First-principles data

- trigonal Zn₂Ag₂Ca₃P₄ [P-3m1, no. 164], La_{Ca} (next to 3 Ag, 6 P and 3 Zn), 1 out of 9: HSE mean density of states in a window of roughly ±0.4 eV centred on E_F 0.132 states/eV per atom
- orthorhombic TaRb₃Se₂Po₂ [Fmm2, no. 42], (110) slab, 12.7 Å thick: HSE12 CBM depth below vacuum 2.85 eV
- Nb4SiBi2 [I4/mcm], (101) surface, 11.1 Å film: r²SCAN+SOC E_vac − E_F 3.94 eV
- YAg5 [F-43m], Zn substituting for Ag (6-fold site), 1 in 20: GGA-PBEsol mean density of states in a window of roughly ±0.4 eV centred on E_F 0.474 states/eV per atom
- monoclinic CuCa₂F₈ [C2/m, no. 12], (100) slab, 4.4 Å thick: GAM CBM depth below vacuum 6.02 eV
- BaRuO4F [C2/m]: WC calculated largest energy gap near the Fermi level 1.694 eV, calculated E_gap (HOMO-LUMO) 0.020 eV
- trigonal AgRbSiF₆ [P312, no. 149], neutral Rbᵢ, 27-atom simulation cell, with respect to the elemental phases: HSE (remark: doubtful: it includes the strain energy of another functional's geometry) E_f 0.08 eV
- Ta3NbO6 [P-1]: HSE mean interatomic distance between tantalum and its 5 nearest neighbouring atoms 2.092 Å
- rhombohedral barium bismuthate, Re_{Bi} (site 1 of 2), 1 out of 6: GGA-PBEsol mean density of states in a window of roughly ±0.4 eV centred on E_F 0.019 states/eV per atom
- tetragonal Zn₃La₂Ca [P4/mmm, no. 123]: PET-OMat-S (machine-learned potential) V/N 26.3 Å³/atom
- CaAgCuSi2 [I-4m2], (100) surface, 4.1 Å film: HSE calculated band-gap energy 0.00 eV
- Sr2Rh2Ga3 [C2/m], Cu substituting for Rh, 1 in 8: LDA (remark: doubtful: the cells may differ in a second way, such as a distortion that only some of them made, so their differences needn't come from the stated change) mean density of states in a window of roughly ±0.4 eV centred on E_F 0.444 states/eV per atom
- cubic triiron silicide [Fm-3m, no. 225], Ir_{Si}, 1 out of 8: PET-OMat-S (machine-learned potential) ΔE_sub 1.65 eV
- triclinic MnCa₂N₃ [P-1, no. 2]: GGA-PBEsol heat of formation -0.95 eV atom⁻¹
- rhombohedral magnesium cyanamide [R-3m, no. 166]: r²SCAN reciprocal of the direction-averaged inverse hole effective mass 1.169 m₀
- tetragonal Zn₃AuCa [I4mm, no. 107], (100) slab, 8.1 Å thick: r²SCAN+SOC E_vac − E_F 3.59 eV
- tetragonal Cd₄AsSe₂I [I-4, no. 82]: HLE17 average electron effective mass 0.12 m₀
- monoclinic Mo₃WS₂Te₆ [Pm, no. 6], Bi_{Mo} (site 3 of 3), 1 out of 6: optB88-vdW (remark: doubtful: it includes the strain energy of another functional's geometry) ΔE_sub 2.26 eV
- tetragonal HfCo₂Si₂ [I4/mmm, no. 139], Ca_{Hf}, 1 out of 5: HISS mean density of states in a window of roughly ±0.4 eV centred on E_F 0.242 states/eV per atom
- InAg₂Ca, film, in (10-10) orientation,, thickness t ≈ 8 Å (ordered-cell indices), Zn substitution at the outermost Ag sites: HSE (remark: doubtful) mean density of states in a window of roughly ±0.2 eV centred on E_F 0.346 states/eV per atom
- orthorhombic GaAl₂P₂As [Imm2, no. 44]: GGA-PBEsol V/N 21.2 Å³/atom
- tetragonal Cr₂SrAs₂ [I4/mmm, no. 139]: r²SCAN+rVV10 (remark: not the ground state) mean density of states in a window of roughly ±0.4 eV centred on E_F 0.567 states/eV per atom, spin polarisation of the electronic states near the Fermi level -12.55 %, largest atomic spin magnetic moment 2.859 Bohr magnetons [measured: ordered moment = 1.9 μB (polycrystal, for Cr, 12 K, neutron powder diffraction)]
- tetragonal Bi₂Ni₂HfMg [I-42d, no. 122], (110) slab, 8.7 Å thick: MS1 (remark: doubtful) E_vac − E_F 3.93 eV
- ScAg2InO4 [P-3m1], (10-10) surface, 14.0 Å film: MACE-MPA-0 (machine-learned potential) surface energy σ 0.65 J m⁻²
- Sr2Rh5Ge4 [Fmmm]: HSE mean density of states in a window of roughly ±0.4 eV centred on E_F 0.322 states/eV per atom
- zinc silicate phase II, Se_{Si}, 1 out of 6: PET-OMat-S+D3(BJ) (machine-learned potential) ΔE_sub 8.15 eV
- Hf4Zr4MoW3Ir4 [P-43m]: LDA mean density of states in a window of roughly ±0.4 eV centred on E_F 0.739 states/eV per atom, ΔH_mix relative to HfZrMoIr (F-43m) and HfZrWIr (F-43m) 0.220 meV atom⁻¹
- tetragonal AlInMg₆ [P4/mmm, no. 123], neutral V_{In}, 32-atom simulation cell, with respect to the elemental phases: HSE (remark: doubtful: it includes the strain energy of another functional's geometry) E_f 1.17 eV
- YIr3 [C2/m], (100) surface, 8.6 Å film: GGA-PBEsol mean density of states in a window of roughly ±0.2 eV centred on E_F 0.985 states/eV per atom
- Cr2Rh5 [C2/c], (001) surface, 16.9 Å film: r²SCAN (remark: doubtful) surface energy σ 1.70 J m⁻²
- monoclinic Nb₂TaK₃O₉ [Pm, no. 6], neutral V_{O} (site 7 of 9), 30-atom simulation cell, with respect to the elemental phases: r²SCAN+rVV10 E_f 5.87 eV
- AlPt₆Y₂, film, in (001) orientation,, thickness t ≈ 12 Å (ordered-cell indices), Cu substitution at the outermost Pt sites: AM05 E_vac − E_F 3.78 eV